| Compound | Space group | Case | Functional | Remark | Result | measured |
|---|---|---|---|---|---|---|
| La4Ir3Cu | Pmm2 | neutral Ir vacancy (site 1 of 3), 32-atom cell, from the pure elements | optB88-vdW | doubtful: it includes the strain energy of another functional's geometry | defect formation energy 1.0 eV | - |
| ZrAg2In | Fm-3m | (110) surface, 7.1 Å film | rev-vdW-DF2 | doubtful: it includes the strain energy of another functional's geometry | surface energy σ 1.3 J/m^2 | - |
| (100) SnHgCs2Te4 surface | I-42m | film thickness 13.5 Å | r2SCAN+D3(BJ) | - | conduction band minimum below the vacuum level 4.0 eV | - |
| GaInCa2PN | Imm2 | - | DFT-HSE06 | - | electronic density of states near the Fermi level (within about 0.4 eV) 0.143 states/eV per atom | - |
| ScKS2 | R-3m | - | DFT-HSE06 | - | theoretical largest energy gap near the Fermi level 2.834 eV; theoretical energy of the lowest unoccupied state relative to the highest occupied state 2.834 eV | - |
| (110) Ir4Ti4Zr5 surface | I4/m | film thickness 7.5 Å | r2SCAN+SOC | doubtful: it includes the strain energy of another functional's geometry | surface energy σ 2.2 J/m^2 | - |
| In2PtY6 | P-62m | substitutional Ta on the Y site (Ta_Y) (14-fold site), site fraction 1/18 | DFT-PBEsol | - | electronic density of states near the Fermi level (within about 0.4 eV) 1.270 states/eV per atom | - |
| PdMoV2 | P4/mmm | - | DFT-HSE06 | doubtful: it includes the strain energy of another functional's geometry | formation enthalpy -0.1 eV/atom | - |
| (100) HgTl2GeTe4 surface | I-42m | film thickness 8.3 Å | AM05 | - | conduction band minimum below the vacuum level 3.9 eV | - |
| TaBiBa2O6 | R-3 | substitutional vanadium on the Bi site, site fraction 1/4 | DFT-HSE06 | doubtful | theoretical largest energy gap near the Fermi level 2.126 eV | TaBiBa2O6 (R-3): band gap 3.2 eV (film, 40 nm, optical absorption) |
| Nb4O5 | P4_2/nmc | substitutional Bi on the Nb site (Bi_Nb), site fraction 1/16 | DFT-PBEsol | - | energy of substitution 4.6 eV | - |
| Cs2GaH4Cl | P4/mmm | - | vdW-DF3-opt1 | - | volume 26 Å³ per atom | - |
| Zr3AlO | Cmcm | neutral H interstitial, 30-atom cell, from the pure elements | MACE-MPA-0 (machine-learned potential) | - | defect formation energy -0.7 eV | - |
| BN | P-6m2 | - | r2SCAN+rVV10 | - | elastic stiffness constant C44 7.20 GPa; Poisson's ratio from the Hill-averaged bulk and shear moduli 0.219 | BN (cubic, F-43m): Poisson's ratio 0.15 |
| PdNi4Cu4 | I4/mmm | (100) surface, 7.6 Å film | PBEsol+SOC | - | E_vac − EF 4.6 eV | - |
| (110) Al3AgCo2 surface | P4/mmm | film thickness 4.0 Å | DFT-HSE06 | doubtful: it includes the strain energy of another functional's geometry | surface energy σ 1.3 J/m^2 | - |
| Au11PtSr | P-1 | neutral Au monovacancy (V_Au) (site 7 of 7), 26-site supercell | vdW-DF-cx | - | electronic density of states near the Fermi level (within about 0.4 eV) 0.280 states/eV per atom | - |
| HfCo3Al2 | P-3m1 | neutral Hf-on-Al antisite (next to 3 Al, 8 Co and 3 Hf), 36-atom cell | BEEF-vdW | - | electronic density of states near the Fermi level (within about 0.4 eV) 0.498 states/eV per atom; spin polarization near the Fermi level 35.46 %; net μ_spin per cell 6.981 μB; largest single-site spin moment (m_max) 0.589 μB | - |
| ZnPt9La3B2 | P-3m1 | - | DFT-HSE06 | - | electronic density of states near the Fermi level (within about 0.4 eV) 0.163 states/eV per atom | - |
| (11-20) AlZr6N surface | R-3 | film thickness 4.2 Å | DFT-r2SCAN | - | E_vac − EF 3.5 eV | - |
| CuPbTe2 | P4/nmm | - | DFT-HSE06 | - | theoretical band gap 0.0 eV | - |
| FeCr2Se4 | C2/m | (110) surface, 17.0 Å film | mBEEF | doubtful: it includes the strain energy of another functional's geometry | surface energy σ 0.5 J/m^2 | - |
| trigonal Se | - | substitutional Mo (Mo_Se), 3.7% Mo-doped | DFT-r2SCAN | doubtful: the moment doesn't fit the electron count, so bands are partly filled on this k-mesh | net μ_spin per cell 1 μB; largest single-site spin moment (m_max) 1.304 μB | - |
| (110) B2NP surface | Pmc2_1 | film thickness 5.0 Å | HLE17 | - | conduction band minimum below the vacuum level 3.9 eV | - |
| (110) In2Mg4N surface | I4_1/amd | film thickness 4.6 Å | HISS | - | E_vac − EF 3.8 eV | - |
| Al2InC | P6_3/mmc | substitutional Ga on the In site (Ga_In), site fraction 1/8 | WC | - | electronic density of states near the Fermi level (within about 0.4 eV) 0.178 states/eV per atom | - |
| NiTiGeSi | Pmn2_1 | - | DFT-PBEsol | - | volume 13 Å³ per atom | - |
| (010) Zn2SrCs2Se4 surface | C2/m | film thickness 8.5 Å | DFT-HSE06 | - | mean nearest-neighbor separation 2.707 angstrom; extent of the slab's atomic coordinates along the surface normal 6.821 angstrom; smallest interatomic separation 2.277 angstrom | - |
| A15 IrTi3 | Pm-3n | substitutional Zn on the Ti site (Zn_Ti), 16.7% Zn-doped | DFT-HSE06 | - | electronic density of states near the Fermi level (within about 0.4 eV) 0.729 states/eV per atom | - |
| Au8Ag | - | (110) film, about 12 Å thick ({100} on the underlying cubic axes), with Cu for the outermost Au | DFT-PBEsol | - | mean nearest-neighbor separation 2.682 angstrom; distance between the outermost atomic planes 9.392 angstrom; separation between a replacement atom and the closest atom in the rest of the thin film 2.575 angstrom | - |
| SnHfMn2O6 | R3 | substitutional Ga on the Mn site (Ga_Mn) (6-fold site), site fraction 1/8 | SOGGA | doubtful: the moment doesn't fit the electron count, so bands are partly filled on this k-mesh | net μ_spin per cell 4.761 μB; largest single-site spin moment (m_max) 4.358 μB | - |
| Ba2LaTaO6 | R-3 | - | DSH | - | theoretical largest energy gap near the Fermi level 6.299 eV; theoretical energy of the lowest unoccupied state relative to the highest occupied state 6.299 eV | - |